DFT results

We ran PBEsol+DMFT on orthorhombic Ni₅PdFe₆ (010) [Cmmm, no. 65] (5.3 Å thick film) and found that its largest lasting moment of a d shell in the paramagnet is 2.722 μB and its largest instantaneous moment of a d shell is 2.867 μB.
When trigonal AgCo (112̄0) [P3m1, no. 156] (6.7 Å thick film) is calculated with HSE06 hybrid DFT (remark: doubtful: the cells may be in different spin or electronic states, so their differences needn't come from the stated change), the density of states within about 0.2 eV of the Fermi level is 0.233 states/eV per atom, the spin polarisation near the Fermi level is -5.58 % and the largest spin moment on one atom is 2.207 μB.
We ran vdW-DF-C09 on Co substituting for Zn in spinel ZnGa2O4 [Fd-3m] (1 in 4) (remark: doubtful: it includes the strain energy of another functional's geometry) and found that its substitution energy is 2.35 eV.
We ran r2SCAN meta-GGA on a V_Al× center (site 1 of 3) in monoclinic Al₃Ga₄As₆Sb [Cm, no. 8] (56-atom simulation cell, with respect to the elemental phases) (remark: doubtful) and found that its formation energy is 3.32 eV.
When a V_Ni× center (next to 9 Co and 3 Ni) in orthorhombic Ni₃Co₁₃ [Amm2, no. 38] (nickel-rich, 32 atoms/cell) is calculated with r2SCAN meta-GGA, the formation energy is 1.88 eV.
When the (110) surface of BeH2 [I-42d] (5.6 Å film) is calculated with HSE06 hybrid DFT, the ionization potential is 8.34 eV.
When orthorhombic In₂Mg₅Sr (010) [Immm, no. 71] (4.3 Å thick film) is calculated with r2SCAN meta-GGA, the theoretical band gap is 0.00 eV.
When Ge substituting for Sb (site 3 of 4) in Ga2AsSb [P1] (1 in 8) is calculated with MS0, the theoretical gap between filled and empty levels is 0.000 eV.
When rhombohedral Ga₃In₂AlPAs₅ [R3, no. 146] is calculated with HSE06 hybrid DFT, the median energy of the optical transitions is 4.718 eV and the energy of mixing from In3Ga3PAs5 and Al3Ga3PAs5 in the R3 structure is -0.285 meV/atom.
When triclinic Ni₁₃V₂ [P1̄, no. 2] is calculated with PET-OMat-S (machine-learned potential), the bulk modulus is 201 GPa.
When a V_C× center (site 1 of 5) in triclinic NbTaC₂ [P1̄, no. 2] (32-atom simulation cell) is calculated with r2SCAN meta-GGA, the mean outward shift of the defect site's first shell of neighbours is 0.056 Å and the largest shift of a host atom is 0.059 Å.
We ran DFT-LDA on L10 NiFe [P4/mmm] and found that its density of states within about 0.2 eV of the Fermi level is 0.619 states/eV per atom, its mean Fermi velocity is 4.855 10⁵ m/s, its spin polarisation near the Fermi level is -46.48 % and its largest spin moment on one atom is 2.697 μB. In experiments on Fe0.5Ni0.5 (alloy, Fm-3m), the ordered moment is 2.54 μB (single crystal, for Fe, 300 K, disordered, neutron scattering).
We ran HSE06 hybrid DFT on a neutral In vacancy (site 3 of 3) in In3GaAl4Sb8 [Pm] (32-atom cell) and found that its theoretical widest gap near the Fermi level is 0.612 eV and its theoretical gap between filled and empty levels is 0.000 eV.
When the (110) surface of NiPS [Pca21] (7.7 Å film) is calculated with BEEF-vdW, the density of states within about 0.2 eV of the Fermi level is 0.437 states/eV per atom.
When trigonal VInMgCl₆ (112̄0) [P312, no. 149] (12.6 Å thick film) is calculated with N12-SX (remark: doubtful: this k-mesh is coarse for a metal), the ionization potential is 7.02 eV.
We ran r2SCAN meta-GGA on rhombohedral FeLa₂MgS₆ [R3̄, no. 148] and found that its theoretical band gap is 0.00 eV.
We ran r2SCANh on monoclinic Bi₅As₃Se₁₂ [Pm, no. 6] and found that its theoretical band gap is 1.27 eV.
When tetragonal CuZrGeAs [P4/nmm, no. 129] is calculated with r2SCAN meta-GGA, the lattice constant a is 3.710 Å, the lattice constant c is 9.688 Å, the density is 7.528 g/cm³, the mean distance to the nearest neighbour is 2.609 Å and the mean distance from Ge to its 8 nearest neighbours is 2.746 Å. When it is measured, a = 3.716, c = 9.564 Å (single crystal, single-crystal X-ray diffraction).
We ran r2SCAN+rVV10 on the (001) surface of LiScF4 [I41/a] (12.5 Å film) and found that its surface energy is 0.68 J/m2.
We ran HSE06 hybrid DFT on hexagonal Cu₃Ir (101̄0) [P6₃/mmc, no. 194] (4.5 Å thick film) and found that its work function is 4.93 eV.
We ran MACE-MPA-0 (machine-learned potential) on SrIrRhO6 [P312] and found that its formation energy is -1.43 eV/atom.
We ran rSCAN on monoclinic SnSc₃Zr₃Mg [Pm, no. 6] (remark: doubtful: it includes the strain energy of another functional's geometry) and found that its energy of mixing from MgZr6Sn and MgSc6Sn in the P-6m2 structure is 31.35 meV/atom.
We ran r2SCAN+SOC on a Sb_P center (site 2 of 3) in monoclinic Ga₇NP₃As₃ [Cm, no. 8] (substituted fraction x = 1/9) and found that its theoretical gap between filled and empty levels is 0.000 eV.
We ran OFR2 on CrAu8Ag2 [P-1] (remark: not the ground state) and found that its density of states within about 0.4 eV of the Fermi level is 0.352 states/eV per atom, its spin polarisation near the Fermi level is 17.36 % and its largest spin moment on one atom is 3.715 μB.
When Ga substituting for B (9-fold site) in HfNb2B4 [Immm] (1 in 20) is calculated with r2SCAN meta-GGA, the substitution energy is 2.38 eV.
We ran r2SCAN+rVV10 on a free-standing 2D crystal of monoclinic BiScSb₂Se₆ [Cm, no. 8] (1 ML) (remark: doubtful: it includes the strain energy of another functional's geometry) and found that its formation energy is -0.67 eV/atom.
When a film, in (101̄0) orientation, of CrTaGe (around 12 Å in thickness, indices relative to the ordered structure's axes, outermost Ta exchanged for W) is calculated with HISS, the magnetic moment is 0.49 μB/atom.
We ran optB88-vdW on a Ga_Sc center (next to 3 Se and 3 Te) in triclinic Sc₃Te₂Se₂ [P1̄, no. 2] (substituted fraction x = 1/12) and found that its density of states within about 0.4 eV of the Fermi level is 0.320 states/eV per atom.
When monoclinic SnRuLa₃ [P2₁/m, no. 11] is calculated with MACE-MPA-0 (machine-learned potential), the volume is 29.5 Å³/atom.
We ran rev-vdW-DF2 on an Oᵢ× center in hexagonal Mg₃Sr₄ [P6/mmm, no. 191] (magnesium-rich, 42 atoms/cell) (remark: doubtful: it includes the strain energy of another functional's geometry) and found that its formation energy is -5.73 eV.
When a Bi_Sn center in orthorhombic SnCdCu₂S₂Se₂ [Fmm2, no. 42] (substituted fraction x = 1/4) is calculated with rMS-RPBEl (remark: doubtful), the net spin moment of the cell is 0.196 μB and the largest spin moment on one atom is 0.019 μB.
When a free-standing 2D crystal of triclinic PtTeCl₂ [P1̄, no. 2] (4 monolayers) is calculated with HSE06 hybrid DFT, the theoretical smallest direct gap is 1.998 eV.